DFT results

CaRu2AsP (I4mm) was studied in HSE06, where its calculated band gap E$_g$ equals 0.00 eV.
MnRuIrSi (F$\bar{4}$3m) was studied in r2SCAN, where its volume-normalized absorption cross section of a small nanosphere in water (400–700 nm) equals 10 μm²/μm³ and its volume-normalized absorption cross section of a small nanosphere in water (700–1350 nm) equals 4.1 μm²/μm³.
Within HSE06, strontium titanium trioxide (SrTiO$_3$) (R$\bar{3}$c) is found to have a calculated band gap E$_g$ of 3.40 eV. In the lab, SrTiO3 (cubic perovskite, Pm-3m) shows a band gap of 3.25 eV.
Within GW (G0W0@r²SCAN), BaMn$_2$Sb$_2$ (I4/mmm) is found to have a calculated direct gap E$_g$^dir of 0.75 eV, a calculated electronic band gap E$_g$ with SOC included of 0.47 eV, a Z$_{VBM}$ of 0.70 and a Z factor at the conduction band edge of 0.75. Measurements on BaMn2Sb2 (I4/mmm) find a band gap of 0.41 eV (tetragonal ThCr2Si2-type, four-probe electrical resistivity).
Within r2SCAN, Sr$_2$Pd$_6$Ge$_3$ (P$\bar{6}$2m) is found to have an unscreened free-electron (Drude) plasma energy of 3.42 eV, a lowest principal unscreened plasma frequency of 3.06 eV, a lowest volume plasmon energy E$_p$ of 12.21 eV, a −ε′/ε″ (633 nm) of 0.07, an opaque-surface solar absorptance α$_{sol}$ of 42 % and a visible light transmittance of a 10 nm film of 26 %.
Sc$_6$Cu$_5$Al (Cmmm) was studied in r2SCAN, where its volume-normalized absorption cross section of a small nanosphere in water (400–700 nm) equals 22 μm²/μm³ and its volume-normalized absorption cross section of a small nanosphere in water (700–1350 nm) equals 9.5 μm²/μm³.
Cs8Ta6O19 (I4/m) was studied in r2SCAN, where its elastic stiffness C11 equals 38.0 GPa, its elastic stiffness C12 equals 12.8 GPa, its elastic stiffness C13 equals 26.5 GPa, its elastic stiffness C33 equals 47.9 GPa, its elastic stiffness C44 equals 7.9 GPa and its elastic stiffness C66 equals 8.8 GPa.
Within r²SCAN+U+rVV10, Fe$_2$VBr$_8$ (C2/m) is found to have an electron band mass of 15.00 mₑ.
RbK2LuV2O8 (P-3m1) was studied in r2SCAN, where its V–O nearest-neighbor distance equals 1.65 Å, its Lu–O nearest-neighbor distance equals 2.20 Å, its K–O nearest-neighbor distance equals 2.60 Å and its Rb–O nearest-neighbor distance equals 3.06 Å.
Sr2Cu5Ge3 (Ibam) was studied in r2SCAN, where its volume-normalized absorption cross section of a small nanosphere in water (400–700 nm) equals 27 μm²/μm³ and its volume-normalized absorption cross section of a small nanosphere in water (700–1350 nm) equals 5.5 μm²/μm³.
Within r²SCAN + SOC, Mn$_2$RuTe$_6$ (P$\bar{3}$1m) is found to have a magnetic anisotropy constant K of -3.10 MJ/m³ and a magnetic anisotropy energy (MAE) of -2.2 meV per magnetic atom.
RbHg$_2$TiBr$_8$ (P$\bar{1}$) was studied in r²SCAN+U+rVV10, where its calculated direct gap E$_g$^dir equals 1.64 eV and its calculated electronic band gap E$_g$ with SOC included equals 1.56 eV.
Na$_2$PbReCl$_8$ (P2/m) was studied in r²SCAN+rVV10, where its m$_h$* along [101] equals 0.45 mₑ and its m$_h$* along b equals 0.94 mₑ.
LiEu$_2$Si$_3$ (C2/m) was studied in r2SCAN (remark: metallic, and in good metals electrons carry most of the heat), where its bulk-to-shear modulus ratio equals 1.26, its longitudinal wave speed c$_L$ equals 4.74 km s⁻¹, its transverse sound velocity equals 2.94 km s⁻¹, its Debye velocity equals 3.24 km s⁻¹, its T$_{Debye}$ equals 346 K and its minimum lattice thermal conductivity κ$_{min}$ equals 0.76 W m⁻¹ K⁻¹.
Within r2SCAN, TiPdCuAu (I$\bar{4}$m2) is found to have a Cu–Au nearest-neighbor distance of 2.68 Å and a Ti–Pd nearest-neighbor distance of 2.68 Å.
Within HSE06, MnZrF$_6$·5H$_2$O (C2) is found to have a largest sphere-integrated Mn moment magnitude of 4.26 μ_B.
SrCa3Rh (P-1) was studied in r2SCAN, where its plasma energy equals 2.54 eV, its Fermi velocity v$_F$ (rms) equals 3.78 ×10⁵ m/s, its bulk resistivity × electron mean free path equals 30.6 ×10⁻¹⁶ Ω m², its lowest Drude plasma frequency equals 2.33 eV, its maximum plasma frequency equals 2.70 eV and its ρ$_{0λ}$ along the best axis equals 27.2 ×10⁻¹⁶ Ω m².
Within r2SCAN, La$_2$Mg$_{12}$Pt$_7$ (P$\bar{6}$) is found to have a resistivity–mean free path product along the worst axis of 23.8 ×10⁻¹⁶ Ω m².
Nd$_3$Tl (Pm$\bar{3}$m) was studied in r2SCAN, where its cell volume per atom equals 31.0 Å^3/atom. In experiments on it, the volume is 30.03 Å³/atom (diffraction).
MnPd5Sn (P4/mmm) was studied in r2SCAN, where its density of states at the Fermi level with spin-orbit coupling equals 0.42 per eV per atom.
KAuZrTe2Se (P21/m) was studied in r²SCAN+rVV10, where its calculated direct gap E$_g$^dir equals 0.24 eV and its calculated electronic band gap E$_g$ with SOC included equals 0.08 eV.
LiPu$_2$Cl$_8$ (C2/m) was studied in r²SCAN+rVV10, where its Pu-6d N(E$_F$) per eV per Pu atom equals 0.012, its Pu-5f N(E$_F$) per eV per Pu atom equals 2.53 and its Cl-3p N(E$_F$) per eV per Cl atom equals 0.063.
Nb$_2$Pt$_9$Zn (P4/mmm) was studied in r2SCAN, where its number of electrons in occupied 4d states per Nb atom equals 4.0, its E$_F$-referenced center of mass of the occupied Nb 4d partial DOS equals -4.33 eV, its number of electrons in occupied 5d states per Pt atom equals 9.0, its E$_F$-referenced center of mass of the occupied Pt 5d partial DOS equals -4.07 eV, its number of electrons in occupied 3d states per Zn atom equals 10 and its E$_F$-referenced center of mass of the occupied Zn 3d partial DOS equals -7.56 eV.
TiIr$_3$Ga$_2$ (P4/mmm) was studied in r2SCAN, where its Ti-3d N(E$_F$) per eV per Ti atom equals 0.77, its Ir-5d N(E$_F$) per eV per Ir atom equals 0.23, its Ga-4s N(E$_F$) per eV per Ga atom equals 0.017 and its Ga-4p N(E$_F$) per eV per Ga atom equals 0.076.
FeCo$_5$ (C2/m) was studied in r2SCAN, where its resistivity–mean free path product along the worst axis equals 7.49 ×10⁻¹⁶ Ω m² and its current spin polarization equals 62 %.
Within r²SCAN+rVV10, KZnPuSe$_3$ (Cmcm) is found to have a site-projected magnetic moment of Pu of 4.83 μ_B.
Within r2SCAN, Hf$_3$Ti$_7$Ga$_3$Sb$_3$ (P$\bar{6}$2m) is found to have an enthalpy of formation of -0.56 eV per atom.
TbDy(PO$_4$)$_2$ (I$\bar{4}$m2) was studied in r²SCAN shifted to the HSE06 gap (remark: 4f levels left out), where its direct absorption edge (α = 1 μm⁻¹) equals 8.06 eV, its calculated excess of the optical onset over the energy gap equals 0.13 eV, its direct absorption edge (α = 10 μm⁻¹) equals 8.26 eV, its direct absorption coefficient at 589 nm equals 0.00 per μm and its ideal PCE at 0.5 μm absorber thickness (direct transitions only) equals 0.0 %.
Within r2SCAN, Rb$_3$PuO$_4$ (P2/c) is found to have a magnetization M of 0.00 μB/atom.
CsKSiSeS2 (C2/m) was studied in r²SCAN+rVV10, where its hole effective mass perpendicular to the ab plane equals 1.8 mₑ, its m$_h$* along b equals 2.7 mₑ and its m$_h$* (∥ a) equals 5.7 mₑ.
Pd$_2$Pt$_8$Zn (C2/m) was studied in r2SCAN, where its elastic shear modulus equals 67.7 GPa, its E equals 186 GPa, its negative ratio of transverse to axial strain equals 0.37, its ρ equals 18.5 g/cm^3, its incompressibility K equals 242 GPa and its A^U equals 0.43.
Within r2SCAN, Fe6BC (Pmc21) is found to have a cell volume per atom of 9.7 Å^3/atom.